Simulation summary

At the RPA@r²SCAN level, Cs2SnH6 [P-3m1] shows a ΔHf of -0.08 eV per atom. At the DFT-PBEsol level, MgYScAl [F-43m] shows a volume of 22.2 Å³/atom. As measured, ZnSe (F-43m) at ambient pressure has a volume of 22.55 Å³/atom (diffraction). According to DFT-r2SCAN, zinc-blende ZnSe [F-43m] (at 0.5 GPa) has a volume of 22.6 Å³/atom. At the DFT-HSE06 level, palmierite-type Ba3Nb2O8 [R-3m] (-2% biaxial strain in the (10-10) plane) shows a calculated Eg of 6.17 eV. At the DFT-HSE06 level, SrCdBiF [P4/nmm] (+1% uniaxial strain along [110]) shows an a of 4.543 Å, a cell parameter along the c axis of 9.664 Å, a density of 7.127 g/cm³, an average nearest-neighbor distance of 2.780 Å, a min. Cd–1NN distance of 2.988 Å and a maximum distance from Cd to its first-shell neighbors of 3.236 Å. At the DFT-r2SCAN level, Ba2AgCuS4 [C2/m] (in the Sr2AgCuS4 lattice) (remark: without LO-TO splitting) shows an ω_max(Γ) of 360 cm-1. At the DFT-r2SCAN level, ordered Cd0.5Zn0.5S [P-4m2] (uniaxial strain ∥ [001]: +1.6%) shows a volume of 22.4 Å³/atom. At the DFT-HSE06 level, In2Ga2P3As [P3m1] shows a volume of 23.7 Å³/atom. At the DFT-HSE06 level, CaCu4Bi2 [R-3m] shows a ΔHf of -0.19 eV per atom. At the DFT-PBEsol level, Pd5Sn [C2] (in the Ag5Sn lattice) (remark: without LO-TO splitting) shows an ω_max(Γ) of 143 cm-1. According to AM05, CdZnGe [Cmcm] (remark: doubtful: the cell's symmetry or starting geometry may have kept it from a lower structure; without LO-TO splitting) has an ω_max(Γ) of 228 cm-1. According to DFT-r2SCAN, 2H-barium nickel trioxide (+3% biaxial strain parallel to (0001), zero out-of-plane strain) has a calculated Eg of 1.75 eV. At the MGGAC level, Al2STe2 [Imm2] shows a calculated smallest direct gap of 3.389 eV. At the BEEF-vdW level, Nb2MoZn [P4/mmm] (uniaxial strain ∥ [110]: -1.5%) shows a volume of 16.6 Å³/atom. At the DFT-PBEsol level, cristobalite-type AlPO4 [I-4] shows a lowest zone-centre optic mode frequency (negative when imaginary) of 113.0 cm-1. At the DFT-r2SCAN level, Ti2Zn2Sn [Cmmm] shows an EPC constant λ of 0.303 and a mean free path le of conduction electrons at room temperature of 3.926 nm. Experimentally, MoSSe (P3m1) has an optical gap of 1.68 eV (film, 1 layer, photoluminescence). At the r²SCAN+D3(BJ) level, 3R-MoSSe [R3m] (at 2 GPa) shows a calculated Eg of 0.79 eV. According to DFT-PBEsol, Ba3Mn2O5 [Immm] (remark: not the ground state) has a volume of 15.8 Å³/atom. At the DFT (LDA) level, YSbOS2 [P4/nmm] shows a lowest zone-centre optic mode frequency (negative when imaginary) of -104.3 cm-1. At the SevenNet-0 (machine-learned potential) level, SrTiNb2O8 [C2/m] (in the SrGeNb2O8 lattice) (remark: without LO-TO splitting) shows an ω_max(Γ) of 896 cm-1. According to BEEF-vdW, wolframite-type indium orthovanadate (biaxially strained by +1.5% in the (001) plane) has an elastic strain energy of 3.268 meV per atom and an avg. in-plane stress (+ = tension) of 3.233 GPa. According to DFT-PBEsol, HfNbWAl9 [Fmm2] (remark: doubtful) has a resistivity ρ at 300 K of 42.0 μΩ·cm. At the DFT-PBEsol level, Hf2ZrCN2 [I4mm] shows a bulk modulus K of 267 GPa. At the AM05 level, ZrTiCu4In2 [P4/mmm] shows a calculated Eg of 0.00 eV.